First-principles data

YMgCu10 intermetallic (R3m), (02-21) surface | DFT (r2SCAN) | surface energy per unit area: 1.52 J/m^2
MgPbP2 (I-42d) | a fit to the RPA's screening (on r2SCAN's bands) | inverse screening length: 1.14 Å⁻¹
Cu2HgIn2S5 (copper mercury indium sulfide) (C222_1), (100) surface | r2SCAN+rVV10 | surface energy per unit area: 0.44 J/m^2
Cs6OCl4 (R-3c) | r2SCAN+rVV10 | cell volume per atom: 37.4 Å³/atom [expt.: volume 38.18 Å³/atom (diffraction)]
Zr3N (R-3c) | DFT (r2SCAN) | net spin moment: 0.00 μB per atom
CoTh5Se4 (I4/m) | DFT (r2SCAN) | contribution of {001} to the surface area of the equilibrium crystal shape (ECS): 22 %
Cu2InS3 (copper indium sulfide) (Fdd2) | DFT (r2SCAN) | cell volume per atom: 19.8 Å³/atom
Hf2Mn3Ir intermetallic (P6_3/mmc) | DFT (r2SCAN) (remark: the magnetic order is undecided) | highest magnetic moment on any atom: 3.12 μB | μ_0M_s: 0.00 T | Fermi-level spin polarization magnitude: 0.00 % | FM stabilisation energy against the most favourable competing order: -46 meV per magnetic atom
As4O12Ti (Pbcn) | hybrid DFT (HSE06) | calculated band gap: 4.52 eV
V2Pt3 (I4/mmm) | DFT (PBEsol) | density ρ: 16.28 g cm⁻³ | ΔE vs. competing phases: 13 meV/atom | Fermi-level density of states: 0.66 per eV per atom
CaNO2Ta (Pmc2_1) | DFT (r2SCAN) | shear modulus G: 106 GPa | elastic modulus: 263 GPa
SrGeSe2 (P21/c) | hybrid DFT (HSE06) | calculated band gap: 1.99 eV
1T-Te2Ti | the RPA on the volume (on r2SCAN's orbitals) | V0 (RPA): 26.89 Å³/atom [expt.: volume 26.76 Å³/atom (diffraction)]
F40GaMg8Sb7 (P1) | DFT (r2SCAN) | cell volume per atom: 13.5 Å³/atom
La4Mg3Ni2 intermetallic (P2/m) | r2SCAN+rVV10 | particle elongation (Gibbs–Wulff construction): 1.09 | degree of flatness of the equilibrium particle shape: 1.083 | area fraction of the dominant facet family in the Wulff shape: 22 % | area-weighted mean surface energy from the Wulff construction: 0.92 J/m^2 | E_f of a 5 nm nanoparticle: 0.010 eV per atom | equilibrium morphology sphericity: 0.94
Nb12Ga3Ge (Pmmm) | DFT (r2SCAN) | density ρ: 8.45 g cm⁻³ | ΔE vs. competing phases: 50 meV/atom | cohesive energy of the solid: 5.84 eV per atom | Fermi-level density of states: 1.57 per eV per atom
Ag2CdS3SiTe (Cm), (110) surface | r2SCAN+rVV10 | surface energy per unit area: 0.50 J/m^2
Mg2HgCdS4 (magnesium mercury cadmium sulfide) (I-42m) | the study of doping limits (r2SCAN, against HSE06's band edges) | n-type doping limit below the CBM: -0.08 eV | p-type Fermi level limit above Ev: 0.44 eV
CdZn3Te4 (cadmium zinc telluride) (I-42m), neutral Te monovacancy, Te-rich | r2SCAN+rVV10 | E_f: 3.10 eV
AsBi2S2 (P-1) | rev-vdW-DF2 | net spin moment: 0.00 μB per atom
Zr16GaSi7 (zirconium gallium silicide) (I422) | DFT (r2SCAN) | shear modulus G: 91 GPa | elastic modulus: 221 GPa
PbTe3 (lead telluride) (P4/mmm), O interstitial defect | r2SCAN+rVV10 | binding energy for single-O insertion: 0.67 eV | relaxation volume Ω_rel of an interstitial oxygen atom: 76.3 Å^3 | ΔM_tot of the cell on adding one O atom: 0.00 μB
LaVO4 (lanthanum vanadium oxide) (P2_1/c) | DFT (r2SCAN) | cell volume per atom: 13.9 Å³/atom [expt.: volume 13.91 Å³/atom (diffraction)]
Ga4P3Sb (Amm2) | hybrid DFT (HSE06) | calculated band gap: 0.86 eV
mu-Ni7Ta6, (0001) surface | DFT (r2SCAN) | surface energy per unit area: 2.44 J/m^2
Hf5N4 (hafnium nitride) (I4/m) | DFT (r2SCAN) | ΔEf: -1.70 eV per atom
HfTe4 (hafnium telluride) (P4/mcc) | HSE06 with spin-orbit coupling | calculated band gap: 0.00 eV
SmPd3Se4 (samarium palladium selenide) (Pm-3n) | DFT (r2SCAN) (remark: 4f moments left out) | net spin moment: 0.00 μB per atom
HfBe2 intermetallic (P6/mmm), (10-11) surface | r2SCAN+rVV10 | surface energy per unit area: 2.29 J/m^2
high-temperature GeSe2 | r2SCAN+rVV10 | net spin moment: 0.00 μB per atom
EuMgPd intermetallic (Pnma), F interstitial defect | DFT (r2SCAN) | binding energy for single-F insertion: 4.75 eV | relaxation volume Ω_rel of an interstitial fluorine atom: 10.0 Å^3 | ΔM_tot of the cell on adding one F atom: -0.22 μB
Sr4Sn11ReO16 (strontium tin rhenium oxide) (P1) | hybrid DFT (HSE06) | calculated band gap: 1.63 eV